First-principles data

ZnVSrF<sub>6</sub> (space group P312) was studied in r2SCAN+rVV10, where its largest single-site spin moment (m<sub>max</sub>) equals 2.432 μB. Within r²SCAN, the neutral Hg vacancy (site 2 of 2) in Zn<sub>4</sub>Hg<sub>2</sub>S<sub>5</sub>Se (space group P3m1) (36-atom host supercell, chemical potentials taken from the elemental phases) is found to have a formation enthalpy of 2.44 eV. Sr6Co2C6P5N (space group Pm) was studied in r2SCAN+rVV10 (remark: doubtful), where its directional harmonic mean hole mass ⟨1/m<sub>h</sub>*⟩⁻¹ equals 1.230 m_0. Within r²SCAN, a substitutional La impurity at the Sr site (next to 3 Mg and 9 Sr) in MgSr<sub>5</sub> (space group R32) (1/20 substitution) is found to have a density of states within about 0.4 eV of the Fermi energy of 1.257 states/eV per atom. Ir<sub>5</sub>MoTi<sub>4</sub> (space group P4/mmm) was studied in GGA-PBEsol, where its B<sub>0</sub> equals 265 GPa. A neutral Ca vacancy (site 1 of 3) in SrCa3Au4 (space group P4/mmm) (32-atom cell) was studied in GGA-PBEsol, where its density of states within about 0.4 eV of the Fermi energy equals 0.596 states/eV per atom. Within r²SCAN, a neutral Ti interstitial in Mo<sub>3</sub>TiSe<sub>8</sub> (space group P-6m2) (supercell of 36 atoms) (remark: doubtful: the cells may differ in a second way, such as a distortion that only some of them made, so their differences needn't come from the stated change) is found to have a density of states within about 0.4 eV of the Fermi energy of 0.362 states/eV per atom. Within HSE, AlIn<sub>4</sub>N<sub>5</sub>(100) (space group I-4m2) (6.9 Å slab) (remark: doubtful: the cells may differ in a second way, such as a distortion that only some of them made, so their differences needn't come from the stated change) is found to have a theoretical bandgap energy of 1.44 eV. Within r2SCAN+rVV10, a substitutional Fe impurity at the Au site in A15 AuV<sub>3</sub> (1/8 substitution) is found to have a density of states within about 0.4 eV of the Fermi energy of 1.250 states/eV per atom. Within GGA-PBEsol, a (010) surface slab of SnAg<sub>5</sub>Au<sub>6</sub> (thickness ≈ 9 Å, indexed as {11-20} in the underlying hexagonal cell, Pd substituted for the outermost Ag) is found to have a WF of 5.00 eV. Within GGA-PBEsol, monoclinic NbInO<sub>4</sub> is found to have a mean atomic volume of 12.1 Å³ per atom. In experiments on it, the volume is 11.96 Å³/atom (diffraction). Within PBEsol+DMFT, a substitutional Cr impurity at the Mg site in akimotoite (MgSiO<sub>3</sub>) (space group R-3) (1/8 substitution) is found to have a largest persistent d-electron local moment in the paramagnet of 3.889 μB and a largest instantaneous d-shell magnetic moment of 3.930 μB. MoW<sub>2</sub>Nb<sub>2</sub>Ta(010) (space group Amm2) (6.8 Å slab) was studied in r²SCAN, where its surface energy per unit area equals 2.98 J m-2. GaAlY<sub>4</sub>Ca<sub>2</sub>O<sub>2</sub> (space group I4/mmm) was studied in HISS, where its S-wave velocity of the polycrystalline material equals 3.683 km s⁻¹ and its θ<sub>D</sub> from elastic constants equals 439.0 K. A substitutional Pd impurity at the Zn site in chalcopyrite SnZnSb<sub>2</sub> (1/10 substitution) was studied in r2SCAN+rVV10 (remark: doubtful: it includes the strain energy of another functional's geometry), where its substitution energy E<sub>sub</sub> equals 0.38 eV. Within optB88-vdW, Al<sub>5</sub>Rh (space group I4/mcm) is found to have a density of states within about 0.4 eV of the Fermi energy of 0.324 states/eV per atom.